Computed values

Within RPBE, rutile-type ZrO2 (P42/mnm) is found to have a calculated smallest direct gap of 3.506 eV. Experimentally, ZrO2 (monoclinic, P21/c) has a smallest direct gap of 5.3 eV (electron energy loss spectroscopy).
Within PBEsol, Cd2InVO6 (C2/m) is found to have a shear modulus (Hill average) of 64.51 GPa, a Young's modulus (Hill average) of 172.8 GPa, a Poisson's ratio (Hill average) of 0.339, a longitudinal speed of sound in a polycrystal of 6.176 km/s and a transverse speed of sound in a polycrystal of 3.048 km/s.
the hafnium molybdenum nitride HfMo3N4 (#164) was studied in PET-OMAD-S (machine-learned potential), where its lowest optical phonon at the zone centre (negative if imaginary) equals 104.0 cm⁻¹.
SiC (#164) was studied in PBE, where its volume equals 11 Å³ per atom. In the lab, SiC (R3m) shows a volume of 10.36 Å³/atom (diffraction).